We ran SevenNet-0 (machine-learned potential) on orthorhombic W$_2$C [#60] and found that its volume is 13 Å³ per atom.
We ran PBEsol on CoNiAl2 [P4/mmm] and found that its volume is 11 Å³ per atom.
We ran GFN1-xTB (tight binding) on trigonal Al$_5$GaAs$_6$ [#157] and found that its volume is 22 Å³ per atom.
When tetragonal K$_2$ClI [#123] is calculated with PBEsol, the volume is 38 Å³ per atom.
When monoclinic Ge$_2$Sc$_2$Se$_2$Te$_3$ [#8] is calculated with PBEsol, the volume is 26 Å³ per atom.
We ran MACE-MPA-0 (machine-learned potential) on rhombohedral YLuO$_3$ [#161] and found that its volume is 14 Å³ per atom.
When tetragonal Pb$_2$MoWO$_8$ [#82] is calculated with PET-OMat-S (machine-learned potential), the volume is 16 Å³ per atom.
We ran SevenNet-0 (machine-learned potential) on monoclinic CoPd$_3$Ge$_2$Si$_2$ [#6] and found that its volume is 15 Å³ per atom.
When monoclinic Ti$_5$VN$_6$ [#12] is calculated with PET-OMat-S (machine-learned potential), the volume is 9 Å³ per atom.
We ran GFN1-xTB (tight binding) on monoclinic Al$_2$InGaP$_3$As [#8] and found that its volume is 23 Å³ per atom.
When rhombohedral InGaSeTe [#160] is calculated with LDA, the volume is 28 Å³ per atom.
We ran PBEsol on Ge3Si3N8 [R-3m] and found that its volume is 9 Å³ per atom.
When SrHfTaNbO8 [Cm] is calculated with SevenNet-0+D3(BJ) (machine-learned potential), the volume is 14 Å³ per atom.
We ran PBEsol on monoclinic ZrTi$_4$N$_5$ [#12] and found that its volume is 10 Å³ per atom.
We ran PBE on rhombohedral EuMnO$_2$ [#166] (remark: not the ground state) and found that its volume is 14 Å³ per atom.
We ran LDA on monoclinic Sn$_3$Si$_5$ [#6] and found that its volume is 24 Å³ per atom.
In experiments on CsCdBr3 (P63mc), the volume is 34.87 Å³/atom (293 K, diffraction). We ran PET-MAD-S 1.6 (machine-learned potential) on CsNiCl3-type CsCdBr$_3$ and found that its volume is 35 Å³ per atom.
Experimentally, Ta2C (P-3m1) has a volume of 13.77 Å³/atom (293 K, diffraction). When Ta2C [R-3m] is calculated with PBEsol, the volume is 14 Å³ per atom.
We ran PBE on L12 AgAu3 [Pm-3m] and found that its volume is 18 Å³ per atom.
When cubic NiCu [#221] is calculated with PET-OMat-S (machine-learned potential), the volume is 11 Å³ per atom.
When monoclinic ZrWN$_2$O$_2$ [#7] is calculated with PBE, the volume is 11 Å³ per atom.
When rock-salt BaO is calculated with PBE, the volume is 22 Å³ per atom.
When rhombohedral Cd$_3$Zn$_2$S$_3$Se$_2$ [#160] is calculated with PET-OMAD-S (machine-learned potential), the volume is 24 Å³ per atom.
We ran LDA on tetragonal Co$_2$PdNi$_2$ [#107] and found that its volume is 11 Å³ per atom.